[DFT-PBEsol] YAlO3 in R-3c: unit-cell parameter a = 5.265 Å, c = 12.61 Å, density ρ = 5.394 g/cm^3, ⟨dNN⟩ = 1.959 Å, minimum interatomic distance = 1.893 Å; vs measured: YAlO3 (GdFeO3 type, Pnma): density 5.36 g/cm³
[PBE+rVV10L] SnSi, (100) surface slab, about 11 Å thick, with In for the outermost Si (remark: doubtful): DOS within ~0.2 eV of EF = 0.484 states/eV per atom
[PBE+D3(BJ)] MgSn2O3 in P21/m, neutral Mg vacancy, 24-atom cell: mean outward relaxation of the nearest neighbours around the defect = 0.193 Å, maximum host-atom displacement = 0.740 Å
[DFT (LDA)] Mg3Zr3Tl2 in Amm2: unit-cell parameter a = 4.899 Å, b lattice parameter = 6.450 Å, c = 10.65 Å
[rSCAN] Ge2BiSb3Te8 in Pm, sheet, 1 layer (remark: doubtful): VBM depth below vacuum = 5.36 eV
[DFT (r2SCAN)] Mg2CrMoO8 in Amm2 (remark: doubtful: it includes the strain energy of another functional's geometry): formation energy referenced to the Cmcm phases of MgCrO4 and MgMoO4 = 4.344 meV per atom
[hybrid DFT (HSE06)] beta-NaBH4 (001) surface in P4_2/nmc, 5.8 Å film: calculated band gap = 6.90 eV
[DFT-PBEsol] Co3Pt in Pm-3m: net spin moment = 1.39 μ_B/atom
[PBE+D3(BJ)] Mg3CdF8 in P2/m, neutral magnesium vacancy defect (v(Mg)) (site 2 of 2), 24-atom cell, from the pure elements: defect formation energy = 12.83 eV
[hybrid DFT (HSE06)] SnSSe in C2/m, sheet, 2 layers: calculated band gap = 1.52 eV; vs measured: SnSSe (alloy, P-3m1): band gap 1.59 eV (nanostructure, diffuse reflectance)
[MACE-MPA-0 (machine-learned potential)] SnSi5Ge6 in Pm, boron on the silicon site (B(Si)) (site 4 of 5), 1 in 10: ΔE_sub = 1.27 eV
[SevenNet-l3i5 (machine-learned potential)] LiBaF3 in Pm-3m: volume = 13.4 A^3/atom
[DFT-PBEsol] Mo in Im-3m, (001) surface, 6.3 Å film: workfunction = 3.95 eV; vs measured: work function 4.53 eV (bcc, single crystal, (001) face)
[vdW-DF-cx] HfSiZrTiO8 in Pmm2: volume = 17.6 A^3/atom
[DFT-PBEsol] LaYLuScO6 in R3: heat of formation = -3.53 eV per atom
[PBE+D3(BJ)] BiSbSeTe2 in R3m, two-dimensional crystal, 2 layers: ⟨dNN⟩ = 3.011 Å, vertical height h between the lowest and highest atoms = 17.05 Å, average interlayer spacing = 9.887 Å